compound, space group, system, theory, remark, result, measured
Mg1 S1, "P63mc, hexagonal", -2% (0001) biaxial strain, DFT-PBEsol, -, lattice parameter along the a axis 3.923 Å; unit cell dimension c 26.47 Å; mass density 2.123 g/cc; ⟨dNN⟩ 2.425 Å; minimum first-shell coordination distance d_min of Mg 2.423 Å; longest Mg–neighbour distance in the first coordination sphere 2.443 Å, "unstrained Mg1 S1 (cubic, Fm-3m): density = 2.68 g/cm³ (298 K)"
Au2 P3, "C2/m, monoclinic", "ε_[010] = -1.6%, uniaxial", PET-MAD-S 1.6 (machine-learned potential), -, volume per atom 19.1 Å³/atom, unstrained Au2 P3 (C2/m): volume = 18.77 Å³/atom (diffraction)
HfTi2VO8, P2, -1% uniaxial strain along [010], DFT-PBE, -, largest single-site spin moment (m_max) 0.884 μ_B, -
Pb8 S2 Se3 Te3, "Pmm2, orthorhombic", "ε_[001] = +2%, uniaxial", DFT-PBE, doubtful, hole eff. mass (directional harmonic avg.) 0.347 mₑ, -
Al2 Mo1, "I4/mmm, tetragonal", -, DFT-PBEsol, -, density of states within about 0.2 eV of the Fermi energy 0.913 states/eV per atom; Fermi velocity averaged over the Fermi surface 3.057 10⁵ m/s, -
cubic CsPbCl3, -, -, r²SCAN+D3(BJ), -, calculated energy band gap 2.37 eV, -
Cd3 S8 Zn5, "P3m1, trigonal", -, SevenNet-l3i5 (machine-learned potential), -, min. optical phonon freq. at Γ (imag. as negative) 23.12 cm^-1, -
Cu1 O1, "P63/mmc, hexagonal", +1% (0001) biaxial strain, DFT (LDA), doubtful: it relaxed to a cell whose proportions differ from the given one's by over 8%, density of states within about 0.4 eV of the Fermi energy 0.980 states/eV per atom; strain energy 3.474 meV per atom; ⟨σ∥⟩ (tension positive) 4.457 GPa, -
Au8 Co1 Eu2, "P4/mmm, tetragonal", -, PBE+U, -, E_form -0.22 eV atom⁻¹, -
La3 N3 O4 Ti2, "I-4m2, tetragonal", "[001] axis strained by -1.5%, remaining dimensions unchanged", DFT-PBEsol, -, average electron effective mass 0.42 mₑ, -
matlockite-type SrFCl, P4/nmm, -2.4% biaxial strain in the (001) plane, DFT-PBEsol, without LO-TO splitting, top zone-centre optical mode 321 cm^-1, -
Ni3N, P6322, +2% biaxial strain in the (0001) plane, PBE+rVV10L, -, calculated energy band gap 0.00 eV, -
β-Si3N4, "P63/m, hexagonal", -, PBE+D3, -, mean electronic dielectric constant ε∞ 4.244, electronic permittivity = 4
rutile TiO2, P42/mnm, +3% shear strain between [100] and [001], DFT-PBEsol, without LO-TO splitting, top zone-centre optical mode 794 cm^-1, "unstrained TiO2 (rutile, P42/mnm): highest zone-centre phonon = 826 cm⁻¹ (single crystal, B2g mode)"
Al1 Cu2 In1 O4, "P2/m, monoclinic", -, DFT-PBE, -, hole eff. mass (directional harmonic avg.) 1.238 mₑ, -
Mg2 Pb1, "Fm-3m, cubic", -, DFT-PBEsol, doubtful: the differences between the cells may be largely numerical noise or rounding; without LO-TO splitting, top zone-centre optical mode 227 cm^-1, -
Mg2 O1 S1, "P4/mmm, tetragonal", -, DFT-PBEsol, -, calculated energy band gap 3.13 eV, -
KLi2BN2, I4/mmm, +1.5% biaxial strain in the (110) plane, GW (G₀W₀@PBE), -, calculated minimum direct band gap 5.700 eV, -
cubic BaZrO3, "Pm-3m, cubic", +0.8% (110) biaxial strain, HSE06@PBE, -, calculated energy band gap 4.89 eV, "unstrained BaZrO3 (perovskite, Pm-3m): band gap = 5.0 eV (powder, optical spectroscopy)"
Bi3 Ge1 S7 Sb1, "P3m1, trigonal", -, rev-vdW-DF2, -, hole eff. mass (directional harmonic avg.) 0.430 mₑ, -
hcp Al, "P63/mmc, hexagonal", "-2.4% (0001) biaxial strain, out-of-plane dimension fixed", DFT-PBE, -, density of states within about 0.2 eV of the Fermi energy 0.411 states/eV per atom; ⟨σ∥⟩ (tension positive) -5.186 GPa, -
GeO2, I41/amd, -, DFT-r2SCAN, doubtful: it includes the strain energy of another functional's geometry, E_form -1.73 eV atom⁻¹, "GeO2 (hexagonal, P3121): formation enthalpy = -558.35 kJ/mol (298 K)"
1T-PtSe2, -, -, rev-vdW-DF2, -, single-crystal elastic constant C13 37.24 GPa; single-crystal elastic constant C33 46.83 GPa; single-crystal elastic constant C44 36.46 GPa; polycrystalline Poisson's ratio ν (Hill average) 0.243, "PtSe2 (layered, P-3m1): C33 = 31.8 GPa (film, low-frequency Raman and coherent phonon spectroscopy)"
β-Sn3N4, "P63/m, hexagonal", "[0001] axis strained by -4.5%, remaining dimensions unchanged", DFT-PBEsol, doubtful: the gap is so narrow that the bands may be inverted, hole eff. mass (directional harmonic avg.) 1.585 mₑ, -